First-principles data

L12 FePt₃ (Pm-3m), (001) in-plane biaxial strain of -1.6% by SCAN+rVV10 (remark: not the ground state) -> volume per atom 14 A^3/atom [experiment: unstrained FePt3 (Pm-3m): volume = 14.42 Å³/atom (diffraction)]
C₆H₆N₂O₂Se (P-1) by rVV10 (remark: without LO-TO splitting) -> highest phonon wavenumber at q = 0 (without LO–TO splitting) 3340 cm-1
CoFe₃Ni₄ (P4/mmm) by PBEsol+DMFT -> maximum long-time d-shell magnetic moment in the paramagnetic phase 2.241 μ_B, largest equal-time local magnetic moment of any d shell 2.595 μ_B
Mn₂Li₅Ga (Pbam), in the unit cell of Mn₂Ag₅Ga by HSE -> calculated energy gap 0.0 eV